Calculated properties

Formula; Space group; System; Method; Remark; Result; experimental value
cubic Ti3Sn; #221; ε_biax = -0.8% in the (001) plane; DFT (PBEsol); -; mean atomic volume 17.4 A^3/atom; -
tetragonal Ir3PtGe4; #123; -; WC; -; density of states within about 0.2 eV of the Fermi energy 0.665 states/eV per atom; -
Cd3HgTl4Cl4; I-42m; +2.4% biaxial strain in the (001) plane; HSE06 hybrid DFT; doubtful; density of states within about 0.4 eV of the Fermi energy 0.083 states/eV per atom; -
Ga2SeS; P3m1; +1% uniaxial strain along [1-100]; r2SCAN+D3(BJ); -; mean lateral strain ε_lat -0.248 %; -
fluorite CdF2; Fm-3m; -; r2SCAN meta-GGA; -; highest zone-center phonon frequency of the computed cell 313.1 cm^-1; -
cubic TiNi2Si; #225; -; r2SCAN meta-GGA; -; formation energy from the elements -0.64 eV atom⁻¹; -
MgHgZn2Te4; R3m; -; PET-OMat-S (machine-learned potential); -; "frequency of the lowest Γ-point optical mode (negative values denote imaginary frequencies) 23.17 cm^-1; directionally averaged lattice thermal conductivity κ_L at 300 K 2.008 W m⁻¹ K⁻¹; phonon thermal conductivity perpendicular to the c-axis at 300 K 2.528 W m⁻¹ K⁻¹; c-axis lattice thermal conductivity at 300 K 0.967 W m⁻¹ K⁻¹; average κ_L at 300 K (isotopically pure) 2.044 W m⁻¹ K⁻¹"; -
monoclinic CaMn2Bi2; #11; -; PET-OMat-S (machine-learned potential); "not the ground state; without LO-TO splitting"; maximum zone-center phonon frequency (no LO-TO splitting) 198 cm^-1; -
monoclinic ordered ZnYCuAs1.5P0.5; #8; -; DFT (PBEsol); without LO-TO splitting; maximum zone-center phonon frequency (no LO-TO splitting) 296 cm^-1; -
cubic ZrPtPdMg; #216; -; rSCAN; -; mean atomic volume 17.3 A^3/atom; -
GaAlB2N4; Cm; -; r2SCAN meta-GGA; -; "d_min(N–first shell) 1.530 Å; longest N bond length in the first coordination shell 1.911 Å"; -
tetragonal Y2ZrP3; #139; ε_biax = +0.5% in the (001) plane; r2SCAN meta-GGA; without LO-TO splitting; maximum zone-center phonon frequency (no LO-TO splitting) 336 cm^-1; -
rhombohedral NiPt2Ag3Bi6; #148; -; HSE06 hybrid DFT; -; formation energy from the elements -0.15 eV atom⁻¹; -
trigonal ordered Sn0.25Ge1.75C; #156; -; PBEsol+SOC; -; density of states within about 0.4 eV of the Fermi energy 0.157 states/eV per atom; -
tetragonal ZnSn4SeTe4; #107; -; SG4; -; mean atomic volume 28.1 A^3/atom; -
Ga2Te5; I4/m; +1.2% uniaxial strain along [001]; DD-r2SCANH+SOC; -; calculated E_g 1.56 eV; Ga2Te5 (I4/m): smallest direct gap = 1.36 eV (film, optical absorption corrected for scattering)
inverse Heusler Fe2CoGa; -; -; PET-OMat-S (machine-learned potential); -; mean atomic volume 11.6 A^3/atom; Fe2CoGa (Fm-3m): volume = 11.99 Å³/atom (diffraction)
trigonal TiPt2Se4Te2; #164; uniaxially strained by +2% along [11-20]; r2SCAN+rVV10; -; "density of states within about 0.2 eV of the Fermi energy 0.304 states/eV per atom; spin polarization ratio near the Fermi energy 66.24 %; largest on-site spin moment 0.321 μB"; -
orthorhombic TaHfSi; #69; -; HISS; -; calculated E_g 0.00 eV; -
monoclinic ScSi2; #11; same cell size and shape as TiSi2; r2SCAN+D3(BJ); -; density of states within about 0.2 eV of the Fermi energy 0.316 states/eV per atom; -
trigonal SrBiAsO6; #149; -; DFT (PBEsol); -; "frequency of the lowest Γ-point optical mode (negative values denote imaginary frequencies) 107.2 cm^-1; relative permittivity ε_r (electronic contribution, averaged over directions) 4.225; n_∞ (orientational average) 2.055; birefringence Δn (n_e − n_o) -0.368"; -
BaO; F-43m; -; SevenNet-0 (machine-learned potential); -; mean atomic volume 28.0 A^3/atom; -
hexagonal Sc3GaC; #194; -; r2SCAN meta-GGA; -; density of states within about 0.2 eV of the Fermi energy 0.236 states/eV per atom; -
Al5P2AsSb2; R3m; -3% biaxial strain in the (0001) plane, other dimensions held; HISS+SOC; -; "calculated minimum direct band gap 1.490 eV; strain energy 26.37 meV/atom; average in-plane normal stress (+ tensile, − compressive) -6.231 GPa"; -